Calculated properties

With DFT-PBEsol, we obtain for rhombohedral Fe2ScLaO6 (R3) a density of states within about 0.4 eV of the Fermi level of 0.473 states/eV per atom, a spin polarisation near the Fermi level of -87.03 % and a largest spin moment on one atom of 3.364 μB.
With DFT (r2SCAN), we obtain for monoclinic ZnAg2CaF8(010) surface (C2/m) (10.3 Å thin film) a work function of 7.32 eV.
With hybrid DFT (HSE06), we obtain for monoclinic AuCa2Ge2(010) surface (C2/m) (6.6 Å thin film) (remark: doubtful: it includes the strain energy of another functional's geometry) a surface energy of 1.07 J/m².
With SG4, we obtain for monoclinic Al4NiY2Si2 (C2/m) a density of states within about 0.4 eV of the Fermi level of 0.335 states/eV per atom.
Calculations on the (100) surface of VPt7 (I4/mmm) (9.7 Å film) with DFT (r2SCAN) yield a net magnetic moment of 0.10 μB per atom.
Calculations on triclinic HFeO2 (P1) with hybrid DFT (HSE06) yield a calculated widest gap near the Fermi level of 3.386 eV, a calculated gap between filled and empty levels of 3.386 eV and a largest spin moment on one atom of 4.120 μB. Experimentally, HFeO2 (Pnma) has an ordered moment of 3.8 μB (powder, for Fe, quoted from Bocquet and Kennedy).
With DFT (r2SCAN), we obtain for orthorhombic Ag5PdBa6(100) surface (Cmmm) (8.4 Å thin film) a mean distance to the nearest neighbour of 3.348 Å, a distance between the film's outermost nuclei of 5.915 Å and a shortest distance between two atoms of 3.162 Å.
Calculations on monoclinic RbO3(001) surface (P2_1/c) (3.7 Å thin film) with hybrid DFT (HSE06) (remark: doubtful: it includes the strain energy of another functional's geometry) yield a surface energy of 0.10 J/m².
Calculations on tetragonal Ru5TaSi4(101) surface (P4/mmm) (5.7 Å thin film) with hybrid DFT (HSE06) yield a work function of 4.61 eV.
Calculations on the (001) surface of IrNi (I41/amd) (11.2 Å film) with DFT-PBEsol yield a density of states within about 0.2 eV of the Fermi level of 1.474 states/eV per atom.
With DFT-PBEsol, we obtain for Rh3In (I4/mmm) a density of states within about 0.4 eV of the Fermi level of 1.036 states/eV per atom.
With DFT-PBEsol, we obtain for cubic MnCrVSi (F-43m) a lowest optical phonon at the zone centre (negative if imaginary) of 253.4 cm⁻¹.
Calculations on a neutral Y-on-Pt antisite (site 4 of 4) in CaY3Pt8 (P3m1) (36-atom cell) with DFT-PBEsol yield a density of states within about 0.4 eV of the Fermi level of 0.598 states/eV per atom.
Calculations on the Sb_Hf defect (site 1 of 2) in trigonal TiHf2Pb3O9 (P3m1) (site fraction 1/4) with DD-r2SCANH yield a calculated widest gap near the Fermi level of 2.514 eV, a calculated gap between filled and empty levels of 1.366 eV, a net spin moment of the cell of 1 μB and a largest spin moment on one atom of 0.353 μB.
With DFT (r2SCAN), we obtain for the neutral Vac_Ba defect in rhombohedral Pd6Ba2GeAs (R-3m) (30-atom supercell, referenced to the pure elements) (remark: doubtful) a formation energy of 3.68 eV.
With DFT-PBEsol, we obtain for the neutral Vac_Sr defect in cubic MoSrF6 (Fm-3m) (32 atoms per supercell) a spin polarisation near the Fermi level of 95.24 %, a net spin moment of the cell of 6 μB and a largest spin moment on one atom of 1.241 μB.
Calculations on tetragonal MoGeSi(110) surface (P4/mmm) (6.9 Å thin film) with DFT (LDA) yield a work function of 4.35 eV.
With HSE03, we obtain for tetragonal SnPbSe2(100) surface (P4/nmm) (8.5 Å thin film) an ionization potential of 4.60 eV.
Calculations on the (10-10) surface of LaRhSn (P-62m) (12.8 Å film) with DFT (r2SCAN) yield a surface energy of 1.09 J/m².
Calculations on the (001) surface of MnCo5Ga6 (Immm) (6.0 Å film) with r2SCAN+rVV10 (remark: doubtful) yield a work function of 4.78 eV.
Calculations on a (110)-cut slab of AuY2Mg (≈8 Å thick, Au → Hg substitution at the outermost Au sites) with DFT (r2SCAN) yield a density of states within about 0.2 eV of the Fermi level of 1.021 states/eV per atom.
With vdW-DF2, we obtain for hexagonal CuZr6Ge2 (P-62m) a formation energy of -0.37 eV per atom.
Calculations on tetragonal MnMoTa2(110) surface (P4/mmm) (11.0 Å thin film) with DFT-PBEsol yield a work function of 4.64 eV.
Calculations on Mn3FeNi2 (P4/mmm) with PET-OMat-S (machine-learned potential) yield an elastic constant C44 of 95.00 GPa and a Poisson's ratio (Hill average) of 0.308.
With DFT-PBEsol, we obtain for MgHfZr3N5 (Cm) a density of states within about 0.4 eV of the Fermi level of 0.218 states/eV per atom and an energy of mixing from MgHf4N5 and MgZr4N5 in the I4/m structure of -1.095 meV/atom.
With DFT (LDA), we obtain for trigonal TiP2O6F2 (P-3m1) (remark: doubtful) a hole mass (harmonic mean over directions) of 1.897 m_e.
With r2SCAN+D3(BJ)-ATM, we obtain for the neutral Ca_La defect (site 1 of 2) in monoclinic La2CaSe4 (P2/m) (28-atom supercell, referenced to the pure elements) (remark: doubtful: it includes the strain energy of another functional's geometry) a formation energy of 2.12 eV.
With hybrid DFT (HSE06), we obtain for the neutral Vac_As defect in monoclinic HfAsO4F (C2/m) (28 atoms per supercell) a calculated widest gap near the Fermi level of 3.079 eV, a calculated gap between filled and empty levels of 3.079 eV, a net spin moment of the cell of 1 μB and a largest spin moment on one atom of 0.845 μB.
Calculations on tetragonal FePdOTe(101) surface (P4/nmm) (10.5 Å thin film) with DFT-PBEsol (remark: doubtful: the cells may differ in a second way, such as a distortion that only some of them made, so their differences needn't come from the stated change) yield a density of states within about 0.2 eV of the Fermi level of 0.766 states/eV per atom, a spin polarisation near the Fermi level of -49.87 % and a largest spin moment on one atom of 3.309 μB.
With DFT-PBEsol, we obtain for tetragonal AlCu5Co(100) surface (I4mm) (6.5 Å thin film) a density of states within about 0.2 eV of the Fermi level of 0.638 states/eV per atom, a spin polarisation near the Fermi level of -44.37 % and a largest spin moment on one atom of 1.806 μB.
Calculations on tetragonal InPtRhHf(100) surface (I-4m2) (6.3 Å thin film) with DFT-PBEsol yield a surface energy of 1.88 J/m².
Calculations on orthorhombic Zn6Ag5Au (Cmmm) with r2SCAN+SOC yield a density of states within about 0.4 eV of the Fermi level of 0.233 states/eV per atom.